First-principles data

Ga5Sb4Bi (I-4m2) was studied in PET-OMAD-S (machine-learned potential) (remark: without LO-TO splitting), where its ω_max(Γ) equals 215 cm-1. Within SevenNet-0 (machine-learned potential), rhombohedral Sc₂InAlO₆ (R3) (remark: without LO-TO splitting) is found to have an ω_max(Γ) of 633 cm-1. Within GGA-PBE, orthorhombic Sn₃HfO₈ (Cmmm) (remark: without LO-TO splitting) is found to have an ω_max(Γ) of 729 cm-1. Within GGA-PBEsol, tetragonal RuAl₂ (I4/mmm) (+1% equibiaxial strain in (001)) (remark: without LO-TO splitting) is found to have an ω_max(Γ) of 449 cm-1. Within GGA-PBEsol, tetragonal lanthanum oxide fluoride (remark: without LO-TO splitting) is found to have an ω_max(Γ) of 506 cm-1. Within PET-MAD-S 1.6 (machine-learned potential), trigonal Pd₃TeSe₅ (P31m) (remark: without LO-TO splitting) is found to have an ω_max(Γ) of 221 cm-1. Within PET-OMat-S (machine-learned potential), InB4Sb5 (Cm) (remark: without LO-TO splitting) is found to have an ω_max(Γ) of 550 cm-1. Within Stillinger-Weber (force field), Cd4Se3S (P-43m) (remark: without LO-TO splitting) is found to have an ω_max(Γ) of 344 cm-1. Within rVV10, CoBr2 (P-3m1) (remark: without LO-TO splitting) is found to have an ω_max(Γ) of 175 cm-1. trigonal ordered Cd₀.₅Zn₀.₅Te (P3m1) was studied in PET-OMAD-S (machine-learned potential) (remark: without LO-TO splitting), where its ω_max(Γ) equals 176 cm-1. Within GGA-PBE, a 2D sheet of GeBiSbTe₄ (remark: without LO-TO splitting) is found to have an ω_max(Γ) of 177 cm-1. rhombohedral InGaSSe (R3m) (under uniaxial strain of +1.5% in the [112̄0] direction) was studied in PBE+D3(BJ) (remark: without LO-TO splitting), where its ω_max(Γ) equals 289 cm-1. Within vdW-DF, hexagonal zinc germanium dinitride (P6̄m2) (remark: without LO-TO splitting) is found to have an ω_max(Γ) of 587 cm-1. As measured, ZnGeN2 (Pna21) has a highest zone-centre phonon of 785.9 cm⁻¹ (single crystal, polarized micro-Raman). WC-type niobium(III) nitride (+2.25% equibiaxial strain in (0001)) was studied in DFT-LDA (remark: without LO-TO splitting), where its ω_max(Γ) equals 537 cm-1. Within GFN1-xTB (tight binding), diamond-cubic germanium (remark: without LO-TO splitting) is found to have an ω_max(Γ) of 228 cm-1. In experiments on Ge (Fd-3m), the highest zone-centre phonon is 300.7 cm⁻¹ (diamond, single crystal, 298 K, Raman scattering). Within MACE-MPA-0 (machine-learned potential), rhombohedral InAlAsSb (R3m) (remark: without LO-TO splitting) is found to have an ω_max(Γ) of 330 cm-1. orthorhombic ordered Ge₀.₂₅Si₀.₇₅ (Fmm2) (under uniaxial strain of -1.5% in the [001] direction) was studied in GFN1-xTB (tight binding) (remark: without LO-TO splitting), where its ω_max(Γ) equals 447 cm-1. In the lab, Ge0.25Si0.75 (diamond-type random alloy, Fd-3m) shows a highest zone-centre phonon of 502 cm⁻¹ (film, 300 K, Raman scattering). trigonal Sn₃SeTe₂ (P3̄m1) (at 2 GPa) was studied in GGA-PBE (remark: without LO-TO splitting), where its ω_max(Γ) equals 145 cm-1. orthorhombic scandium orthotantalate (Pnc2) was studied in MACE-MPA-0 (machine-learned potential) (remark: without LO-TO splitting), where its ω_max(Γ) equals 825 cm-1. tellurium-I (under uniaxial strain of -1.5% in the [11̄00] direction) was studied in PBE+D3(BJ) (remark: without LO-TO splitting), where its ω_max(Γ) equals 127 cm-1. Measurements on unstrained Te (P3221) find a highest zone-centre phonon of 142 cm⁻¹ (Raman). Within DFT-LDA, a 2D sheet of thallous iodide (under an in-plane biaxial strain of +3%) (remark: without LO-TO splitting) is found to have an ω_max(Γ) of 100 cm-1. Within GGA-PBE, B2 cobalt monoaluminide (+0.5% equibiaxial strain in (001)) (remark: without LO-TO splitting) is found to have an ω_max(Γ) of 324 cm-1. cubic Ni₄TiSnO₈ (F4̄3m) was studied in rigid-ion Morse (force field) (remark: not the ground state; without LO-TO splitting), where its ω_max(Γ) equals 867 cm-1. Within SevenNet-l3i5 (machine-learned potential), trigonal ordered Mg₀.₅Hg₀.₅Se (P3m1) (remark: without LO-TO splitting) is found to have an ω_max(Γ) of 250 cm-1. Within LDA+U, cubic Sc₃Tl (Pm3̄m) (remark: without LO-TO splitting) is found to have an ω_max(Γ) of 236 cm-1. rutile VO2 (P42/mnm) was studied in r²SCAN (remark: without LO-TO splitting), where its ω_max(Γ) equals 646 cm-1. Experimentally, VO2 (low-temperature phase, P21/c) has a highest zone-centre phonon of 710 cm⁻¹ (infrared-active, E perpendicular to a_m, infrared spectroscopy). cuprite (dicopper oxide) (+3% strain along the [111] axis, no transverse cell relaxation) was studied in PBE+U (remark: without LO-TO splitting), where its ω_max(Γ) equals 564 cm-1. When unstrained Cu2O (Pn-3m) is measured, the highest zone-centre phonon is 79 meV, or 637 cm⁻¹ (Γ4- (Γ15-) mode). Within PET-MAD-S 1.6 (machine-learned potential), hexagonal ZrTaN₂ (P6̄m2) (-2.25% strain along the [112̄0] axis, no transverse cell relaxation) (remark: without LO-TO splitting) is found to have an ω_max(Γ) of 712 cm-1. orthorhombic Si₃GeSn₂ (Imm2) was studied in MACE-MPA-0 (machine-learned potential) (remark: without LO-TO splitting), where its ω_max(Γ) equals 313 cm-1. Within PBE+D3(BJ)-ATM, hexagonal gallium mononitride (P6₃/mmc) (remark: without LO-TO splitting) is found to have an ω_max(Γ) of 647 cm-1. Measurements on GaN (F-43m) find a highest zone-centre phonon of 552 cm⁻¹. BaMnPb2 (I4/mmm) was studied in PET-OMat-S (machine-learned potential) (remark: without LO-TO splitting), where its ω_max(Γ) equals 171 cm-1. L12 Pt₃Pb (Pm3̄m) was studied in GGA-PBEsol (remark: without LO-TO splitting), where its ω_max(Γ) equals 157 cm-1.